NaLuBi2O6 [R3] by HISS => calculated minimum direct energy gap 2.213 eV
Ti2Si2TeSe [P4mm], fixed Zr2Si2TeSe cell by r2SCAN-L (remark: doubtful: a control may not isolate what it is meant to, or may not be quite as described) => electronic density of states near the Fermi level (within about 0.2 eV) 0.304 states/eV per atom
HfRhNiCu [Pmmm], -1.6% biaxial strain in the (001) plane by GAM => frequency of the lowest Γ-point optical mode (negative values denote imaginary frequencies) 132.2 1/cm
Al3Rh2 [P-3m1] by r2SCAN+rVV10 => calculated VBM–CBM gap 0.00 eV
Al4Pt2Ru [R-3m], ε_[0001] = +2%, uniaxial by r²SCAN => average strain perpendicular to the loading direction -0.525 %
Cu2SrTe2 [I4/mmm], ε_[100] = +2.4%, uniaxial by BLYP => strain energy 3.379 meV per atom, uniaxial stress (tension positive) 1.657 GPa
SnSe2 [C2221] by GGA-PBEsol => average volume per atom 34.2 Å³ per atom [experimental value: SnSe2 (P-3m1): volume = 25.64 Å³/atom (diffraction)]
MnFe2Si [Fm-3m], +1.5% uniaxial strain along [001], other dimensions held by r²SCAN => total magnetic moment per atom 1.30 μB/atom [experimental value: unstrained MnFe2Si (L2_1, Fm-3m): saturation moment per atom = 0.44 μB]